First-principles data

| crystal | symmetry | expt. | method | remark | average volume per atom [A^3/atom] |
|---|---|---|---|---|---|
| Co<sub>2</sub>FeGa | Fm-3m, #225 | volume = 11.80 Å³/atom (diffraction) | AM05 | - | 11.2 |
| BaSnS<sub>2</sub> | P2<sub>1</sub>/c, #14 | volume = 28.57 Å³/atom (diffraction) | PBE0 | - | 29.6 |
| vacancy-ordered double perovskite rubidium hexabromotellurate | Fm-3m, #225 | - | r2SCAN | - | 35.6 |
| AsSeI | P2<sub>1</sub>/c, #14 | volume = 30.09 Å³/atom (diffraction) | revPBE | it relaxed far from the starting structure | 61.5 |
| C15 NbCr2 | Fd-3m | volume = 14.13 Å³/atom (diffraction) | rVV10 | - | 14.2 |
| Sc<sub>2</sub>Al | P6<sub>3</sub>/mmc, #194 | - | revPBE | - | 21.8 |
| orthorhombic lanthanum indate | Pnma, #62 | volume = 13.97 Å³/atom (295 K, diffraction) | LAK | - | 14.5 |
| 1T-ZrSe2 | P-3m1 | - | SCAN | - | 26.6 |
| MnGeP2 | I-42d | - | vdW-DF3-opt2 | - | 19.8 |
| δ-dinickel silicide | - | volume = 10.87 Å³/atom (diffraction) | r2SCAN | - | 10.7 |
| zircon-type yttrium chromate(V) | - | volume = 13.17 Å³/atom (diffraction) | BEEF-vdW | - | 13.6 |
| SrAuSi<sub>3</sub> | I4mm, #107 | - | r2SCAN0 | - | 19.2 |
| δ-vanadium mononitride | - | volume = 8.77 Å³/atom (diffraction) | r2SCAN-L | - | 8.9 |
| GdPd<sub>3</sub> | Pm-3m, #221 | volume = 16.98 Å³/atom (diffraction) | r2SCAN+rVV10 | - | 17.1 |
| Mg<sub>7</sub>Si<sub>4</sub>O<sub>14</sub>(OH)<sub>2</sub> | C2, #5 | Mg7Si4O14(OH)2 (Pmma): volume = 9.28 Å³/atom (diffraction) | r2SCAN | - | 9.3 |
| rutile ferrous fluoride | P4<sub>2</sub>/mnm, #136 | volume = 12.16 Å³/atom (diffraction) | PBE | - | 12.5 |
| manganese distannide | I4/mcm, #140 | volume = 20.13 Å³/atom (diffraction) | RPBE | - | 21.0 |
| Rb | Im-3m | volume = 87.10 Å³/atom (5 K, diffraction) | BEEF-vdW | - | 94.0 |
| LaPO4 | P21/c | volume = 12.66 Å³/atom (diffraction) | PET-OMat (a learned potential that was trained on PBE), at its own relaxed structure and not DFT's | - | 13.1 |
| Ba<sub>6</sub>BiB<sub>3</sub>S<sub>12</sub> | P2<sub>1</sub>/c, #14 | volume = 25.68 Å³/atom (293 K, diffraction) | LDA | - | 23.7 |
| tetragonal zircon BVO | I4<sub>1</sub>/amd, #141 | volume = 14.63 Å³/atom (diffraction) | revPBE | - | 15.1 |
| CsIO3 | R3m | volume = 20.37 Å³/atom (296 K, diffraction) | revPBE+D3 | - | 21.7 |
| RbPSe6 | Pca21 | volume = 28.92 Å³/atom (293 K, diffraction) | MS2 | - | 30.0 |
| EuCd2P2 | P-3m1 | - | vdW-DF3-opt2 | - | 22.6 |
| bcc Fe | Im-3m | volume = 11.64 Å³/atom (10 K, diffraction) | PBE | - | 11.3 |
| rhombohedral BiI3 | R-3 | volume = 42.23 Å³/atom (diffraction) | LDA | - | 39.7 |
| YAlO3 | Pnma | YAlO3 (P63/mmc): volume = 12.34 Å³/atom (diffraction) | optB86b-vdW | - | 10.3 |
| Tl<sub>2</sub>TeI<sub>6</sub> | P2<sub>1</sub>/c, #14 | volume = 40.12 Å³/atom (diffraction) | PBE0 | - | 43.6 |
| beryllium hexaaluminate | P2<sub>1</sub>/c, #14 | - | PBEsol | - | 8.7 |
| rutile germania | - | volume = 9.22 Å³/atom (diffraction) | PBE0 | - | 9.3 |
| o-Fe<sub>7</sub>C<sub>3</sub> | Pnma, #62 | volume = 9.31 Å³/atom (diffraction) | rev-vdW-DF2 | - | 8.9 |
| NaClO3 | P213 | volume = 14.18 Å³/atom (diffraction) | HSE06 | - | 14.5 |